Computed values

PBE0@PBE run on Mo2Se3Te in P3m1, +0.5% biaxial strain in the (0001) plane finished: calculated bandgap = 1.6 eV [experimental value: Mo2Se3Te (alloy, P63/mmc): optical gap 1.42 eV (1 layer, photoluminescence peak)]
GW (G0W0 from PBE) run on ZrGeO4 in Cmmm finished: calculated bandgap = 2.8 eV
AM05 run on h-ScN in P63/mmc finished: calculated bandgap = 0.4 eV [experimental value: ScN (Fm-3m): band gap 0.9 eV]
LDA run on Zn2STe in P3m1, (11-20) biaxial strain, ε_∥ = -2.25%, ε_⊥ = 0 finished: calculated bandgap = 0.2 eV [experimental value: unstrained ZnS0.5Te0.5 (alloy): band gap 2.36 eV]
PBE+D3(BJ) run on SnSi3CGe3 in Cm, +1% (100) biaxial strain finished: calculated bandgap = 0.0 eV
PBE run on Cd6S5Se in C2/m, on the lattice of Sn6S5Se finished: calculated bandgap = 0.0 eV
optB88-vdW run on WMoTe4 in P-6m2, +3% (0001) biaxial strain finished: calculated bandgap = 0.4 eV
GW (G0W0 from PBE) run on WMoS2Se2 in P3m1 finished: calculated bandgap = 1.2 eV [experimental value: WMoS2Se2 (alloy, P63/mmc): optical gap 1.74 eV (nanostructure, UV-Vis absorbance)]
r2SCAN run on Pb4SeSTe2 in P4/mmm, [001]–[110] shear strain: +1.5% finished: calculated bandgap = 0.3 eV
WC run on 6H-SiC, initial symmetry P63mc finished: calculated bandgap = 1.9 eV [experimental value: band gap 3.02 eV (6H)]
PBE+D3(BJ) run on CdSn5O6 in Cm, -1.5% uniaxial deformation along [100] finished: calculated bandgap = 0.5 eV
r2SCAN run on In3GaO6 in R3, (0001) biaxial strain, ε_∥ = +2%, ε_⊥ = 0 finished: calculated bandgap = 1.7 eV
vdW-DF-cx run on CsCl-type HfOs finished: calculated bandgap = 0.0 eV
LDA run on In2GaAlS6 in P-6m2, at 1 GPa finished: calculated bandgap = 0.2 eV
LDA run on LaYSe3 in P3m1 finished: calculated bandgap = 1.5 eV
GW (G0W0 from PBE) run on orthorhombic FeSe2, +2.4% uniaxial deformation along [010] (remark: doubtful: the k-points may have missed a band edge, or a crossing of bands) finished: calculated bandgap = 0.5 eV [experimental value: unstrained FeSe2 (orthorhombic, Pnnm): band gap 1.0 eV]
PBE run on LiInTe2 in R3m, +2% biaxial strain in the (0001) plane, other dimensions held finished: calculated bandgap = 0.0 eV [experimental value: unstrained LiInTe2 (tetragonal, I-42d): band gap 1.5 eV (direct)]
GW (G0W0 from PBE) run on SnS in Pnma, +1% uniaxial deformation along [001] (remark: doubtful: the k-points may have missed a band edge, or a crossing of bands) finished: calculated bandgap = 0.8 eV [experimental value: unstrained SnS (Pnma): band gap 1.01 eV (powder, diffuse reflectance spectroscopy)]
PBEsol run on SiGe in Cm, +2.25% shear strain between [001] and [010] finished: calculated bandgap = 0.3 eV [experimental value: Si0.5Ge0.5 (alloy, amorphous): optical gap 1.45 eV (film, hydrogenated a-Si,Ge:H, about 50 at.% Ge, glow discharge, Tauc plot)]
r²SCAN+SOC run on half-Heusler YPtSb finished: calculated bandgap = 0.3 eV [experimental value: band gap 0.16 eV (high-temperature resistivity)]
GW (G0W0 from PBE) run on ZnO in F-43m finished: calculated bandgap = 1.5 eV [experimental value: band gap 3.27 eV (zinc blende)]
PBEsol run on Pb3ZrTi2O9 in Pmm2, (001) biaxial strain, ε_∥ = +1.6%, ε_⊥ = 0 finished: calculated bandgap = 2.2 eV
PBE run on Mg2ZnGe in Cmcm finished: calculated bandgap = 0.0 eV
PBE run on CdS in R-3m, lattice parameters set to MnS values (remark: doubtful: the gap is so narrow that the bands may be crossed or inverted) finished: calculated bandgap = 0.1 eV [experimental value: unstrained CdS (P63mc): band gap 2.4 eV (295 K)]